Calculated properties

Experimentally, PdS2 (Pbca) has a volume of 18.99 Å³/atom (diffraction). Calculations on cubic palladium disulfide with PET-OMAD-S (machine-learned potential) yield an atomic volume of 16.8 Å³/atom.
With MACE-MPA-0+D3(BJ) (machine-learned potential), we obtain for zirconium titanate (ZrTiO4) in C2/m an atomic volume of 13.1 Å³/atom.
With DFT-PBE, we obtain for Ga3Al2Sb5 in I-4m2 an atomic volume of 30.1 Å³/atom.
In the lab, LaPb3 (Pm-3m) shows a volume of 30.16 Å³/atom (diffraction). Calculations on L12 LaPb3 in Pm-3m with DFT-PBE yield an atomic volume of 30.8 Å³/atom.
With DFT (r2SCAN), we obtain for PtCu5 in C2/m an atomic volume of 12.2 Å³/atom.
Calculations on CoNiAs2 in P-3m1 with DFT (r2SCAN) yield an atomic volume of 13.8 Å³/atom.
With DFT-PBE, we obtain for Ge2SiN4 in Cc an atomic volume of 11.0 Å³/atom.
Experimentally, LiCl (Fm-3m) has a volume of 17.00 Å³/atom (diffraction). Calculations on rock-salt LiCl in Fm-3m with DFT-PBEsol yield an atomic volume of 16.2 Å³/atom.
Calculations on BaSrSnTiO6 in F-43m with DFT-PBE yield an atomic volume of 13.4 Å³/atom.
Experimentally, CuInSe2 (I-42d) has a volume of 24.29 Å³/atom (diffraction). Calculations on α-copper indium diselenide with MACE-MPA-0 (machine-learned potential) yield an atomic volume of 25.4 Å³/atom.
Calculations on YInAsBr3 in Pmmm with WC yield an atomic volume of 30.4 Å³/atom.
With DFT-PBE, we obtain for ullmannite-type PdSbS in P2_13 an atomic volume of 20.5 Å³/atom.
With DFT-PBEsol, we obtain for ZrSnGeSi3N8 in R3m an atomic volume of 10.3 Å³/atom.
With DFT-PBEsol, we obtain for Co6NiPdSi8 in R3 an atomic volume of 11.0 Å³/atom.
With PET-MAD-S 1.6+D3(BJ) (machine-learned potential), we obtain for BiSbTe3 in P2_1/m an atomic volume of 34.1 Å³/atom.
In the lab, Na2WO4 (Fd-3m) shows a volume of 13.59 Å³/atom (298 K, diffraction). Calculations on sodium tungstate (Na2WO4) in Fd-3m with optB88-vdW yield an atomic volume of 13.7 Å³/atom.
Calculations on Mg3Cd3Zn6Se11S in P31m with DFT-PBEsol yield an atomic volume of 24.4 Å³/atom.
With DFT (r2SCAN), we obtain for Al6WO12 in R-3 an atomic volume of 9.0 Å³/atom.
Calculations on HfZr2TiO8 in C222 with DFT-PBEsol yield an atomic volume of 13.4 Å³/atom.
Calculations on Nb3Bi in Pm-3n with PW91 yield an atomic volume of 19.4 Å³/atom.
With GFN1-xTB (tight binding), we obtain for GeSi7 in Pm an atomic volume of 22.2 Å³/atom.
With r²SCAN+rVV10, we obtain for Ga3AlN3P in Cm an atomic volume of 13.0 Å³/atom.
As measured, Sn (Fd-3m) has a volume of 34.19 Å³/atom (diffraction). With DFT-PBEsol, we obtain for α-Sn in Fd-3m an atomic volume of 34.9 Å³/atom.
With DFT (LDA), we obtain for Mo3ReS5Te3 in Pm an atomic volume of 19.7 Å³/atom.
Calculations on ScInN2 in P4/mmm with PET-MAD-S 1.6 (machine-learned potential) yield an atomic volume of 12.0 Å³/atom.
Calculations on GaAl3 in P2_1/m with DFT-PBE yield an atomic volume of 17.0 Å³/atom.
Measurements on CdCl2 (R-3m) find a volume of 24.94 Å³/atom (diffraction). With PBEsol+D3, we obtain for cadmium chloride (CdCl2) in R-3m an atomic volume of 23.5 Å³/atom.
With DFT-PBEsol, we obtain for W4Mo in C2/m an atomic volume of 15.6 Å³/atom.
With PET-MAD-S 1.6+D3(BJ) (machine-learned potential), we obtain for SnGeSb4Te8 in Cm an atomic volume of 31.9 Å³/atom.
Calculations on MgAlInS4 in Imma with DFT-PBE yield an atomic volume of 21.1 Å³/atom.
With PBE+D3(BJ), we obtain for InAlN2 in Cm an atomic volume of 13.0 Å³/atom.
Calculations on In5GaAs6 in Cm with MACE-MPA-0 (machine-learned potential) yield an atomic volume of 28.7 Å³/atom.